DFT results

Measurements on CoGe (Ni3Sn4 type, C2/m) find a density of 8.24 g/cm³ (pycnometric). When cobalt germanide (CoGe) (Pnma, No. 62) is calculated with r²SCAN, the mass per unit volume is 8.37 g/cm³ and the cohesion energy is 4.41 eV/atom.

Experiment gives FOSc (P21/c) a volume of 11.46 Å³/atom (diffraction). When FOSc (Pmmn, No. 59) is calculated with r2SCAN+rVV10, the average volume per atom is 11.5 Å³/atom.

When AsFTh (P4/nmm, No. 129) (temperature: 300) is calculated with PET-OMat, anharmonic (SCPH), on a structure that the potential relaxed and DFT didn't, the lowest static phonon frequency in the supercell at room temperature (SCPH, machine-learned potential) is 32 1/cm, the static ω of the softest cell-doubling phonon (T = 300 K, SCPH, ML potential) is 32 1/cm, the anharmonicity measure σ^A at room temperature (SCPH, MLIP) is 0.26, the vibrational free energy at room temperature from SCPH with a machine-learned potential is -30.8 meV atom⁻¹ and the onset temperature of phonon stability (SCPH, ML potential) is 0.0 K.

We ran r2SCAN+rVV10 on Br<sub>2</sub>CLu<sub>2</sub> (R-3m, No. 166) and found that its m<sub>h</sub>* along the heaviest direction is 16.9 m0, its energy separation between the highest and second-highest valence bands at the VBM k-point is 0.00 eV, its minimum CB to CB+1 separation ΔE<sub>min</sub> around the CBM is 3.39 eV, its minimum VB1–VB2 splitting over states near the VBM is 0.00 eV, its splitting between the spin-up and spin-down conduction band minima is 0.00 eV and its abs(E<sub>v</sub>↑ − E<sub>v</sub>↓) is 0.00 eV.